revPBE run on TaInS2 (P-6m2) finished: electronic density of states near the Fermi level (within about 0.2 eV) = 0.352 states/eV per atom, mean Fermi speed = 4.932 10⁵ m/s
WC run on w-BN (P63mc) finished: theoretical direct band gap = 8.234 eV [experimental value: BN (hexagonal (layered), P63/mmc): smallest direct gap 6.42 eV (film, 300 K, photocurrent excitation spectroscopy)]
DFT-PBEsol run on HfAu2Zn (Fm-3m) (remark: doubtful) finished: mean Fermi speed = 7.277 10⁵ m/s
DFT-PBE run on tetragonal NbCo₂Al (P4/mmm) finished: ΔHf = -0.3 eV/atom
PBEsol+D3 run on zinc blende ZnS finished: hole effective mass mh* harmonically averaged over directions = 0.363 m_0 [experimental value: hole mass 0.59 m_e (zincblende, 300 K)]
DFT-PBEsol run on KZnP (P-6m2) finished: average volume per atom = 24 A^3/atom [experimental value: KZnP (P63/mmc): volume 24.48 Å³/atom (diffraction)]
DFT-r2SCAN run on PdAgSn2 (P-3m1) finished: elastic tensor component C13 = 62.68 GPa, elastic tensor component C33 = 135.5 GPa, elastic tensor component C44 = 43.07 GPa, intraband plasma frequency ωp (isotropic average) = 7.020 eV, Drude plasma frequency for light polarized in the basal plane = 7.556 eV, intraband plasma frequency ωp (E ∥ c) = 5.802 eV
r2SCAN+D3(BJ) run on NaCl-type SrSe, under uniaxial strain of -0.8% in the [110] direction finished: hole effective mass mh* harmonically averaged over directions = 0.466 m_0, E(ε) − E(0) = 0.539 meV per atom, applied uniaxial stress (σ > 0 for tension) = -0.537 GPa